Simulation summary

crystal; symmetry; system; experimental value; method; remark; result
In6PAs4Sb; Pm; -1% biaxial strain in the (001) plane; -; PET-OMAD-S+D3(BJ) (machine-learned potential); -; volume per atom 27.5 Å³/atom
YInO3; R32; keeping the YScO3 lattice; -; PBEsol; -; "lowest optical-branch frequency at the BZ center (negative for an imaginary mode) 143.3 cm-1; one-third of the trace of the high-frequency dielectric tensor 4.430; long-wavelength index of refraction (isotropic average) 2.105; birefringence (n_e − n_o) -0.088"
ordered MoS1.5Se0.5; P3m1; -; MoS1.5Se0.5 (alloy, P63/mmc): optical gap = 1.79 eV (1 layer, photoluminescence); PBEsol; -; theoretical bandgap 0.64 eV
NbVS5; Pmn21; -; -; PBEsol; -; theoretical lowest direct bandgap 0.641 eV
FeTi2S2Se2; C2/m; pressure: 5 GPa; -; PET-OMat-S (machine-learned potential); -; volume per atom 15.7 Å³/atom
Fe2CoPdB2; Cm; -; -; SevenNet-0 (machine-learned potential); -; "Hill-averaged shear modulus G_H 65.64 GPa; VRH Young's modulus 179.3 GPa"
ordered Sr0.5Ca0.5ZrO3; I-42m; ε_[001] = +1%, uniaxial; -; PBEsol; -; "E(ε) − E(0) 1.257 meV atom⁻¹; uniaxial stress σ (positive in tension) 3.144 GPa"
CrVO4-type PVO4; Cmcm; spins alternating (001) planes; PVO4 (Cmcm): ordered moment = 0.8 μB (for V, at 2 K, by neutron diffraction, on a powder); PBE; -; "largest on-site spin moment 2.058 μB; energy relative to the ferromagnetically initialized configuration -29.54 meV per V atom"
Ba2ZrTiO6; P4mm; -1% uniaxial strain along [100]; -; LDA; -; "unit-cell parameter c 4.135 Å; density 6.385 g/cc; mean nearest-neighbour distance 2.110 Å; smallest first-neighbour distance of titanium 1.802 Å; maximum first-shell Ti–neighbour separation r_max 1.945 Å; mean transverse strain ε_trans 0.280 %"
Sb; P63/mmc; -; -; PET-OMAD-S (machine-learned potential); doubtful: it includes the strain energy of another functional's geometry; relative total energy (R-3m phase taken as zero) 143.1 meV atom⁻¹
ordered CsCl0.5Br0.5; P4/mmm; +3% biaxial strain parallel to (001), zero out-of-plane strain; -; PBEsol; -; "mean nearest-neighbour distance 3.672 Å; smallest first-neighbour distance of chlorine 3.672 Å; maximum first-shell Cl–neighbour separation r_max 3.672 Å"
ordered MoS0.5Se1.5; P-3m1; biaxially strained by -1.5% in the (0001) plane; -; PBE+D3(BJ); -; volume per atom 18.6 Å³/atom